[vdW-DF2] Fe2P-type Pt2Ge: volume = 18.0 Å³/atom
[r2SCAN meta-GGA] rhodium silicide in No. 14: volume = 13.2 Å³/atom; vs measured: volume = 13.04 Å³/atom (diffraction)
[BEEF-vdW] NaCl-type thorium monosulfide: volume = 23.6 Å³/atom; vs measured: volume = 22.93 Å³/atom (diffraction)
[r2SCAN-L] 1T-titanium diselenide: volume = 23.1 Å³/atom; vs measured: volume = 21.60 Å³/atom (diffraction)
[revPBE] cubic Laves phase LuFe2: volume = 15.6 Å³/atom
[MS2] K2Au2SnS4 in No. 2: volume = 27.5 Å³/atom; vs measured: volume = 26.85 Å³/atom (diffraction)
[MS2] Hg2SO4 in P2/c: volume = 17.0 Å³/atom; vs measured: volume = 16.59 Å³/atom (295 K, diffraction)
[LAK] powellite (calcium molybdate): volume = 13.1 Å³/atom; vs measured: volume = 12.98 Å³/atom (diffraction)
[DFT-LDA] monoclinic cupric oxide in No. 15: volume = 10.3 Å³/atom; vs measured: volume = 10.13 Å³/atom (diffraction)
[r2SCAN0] K3SbS4 in Cmc21: volume = 29.3 Å³/atom; vs measured: volume = 29.12 Å³/atom (diffraction)
[r2SCANh] Mn3B4 in No. 71: volume = 8.3 Å³/atom; vs measured: volume = 8.24 Å³/atom (diffraction)
[PBE+D3] inverse perovskite lithium barium fluoride: volume = 12.8 Å³/atom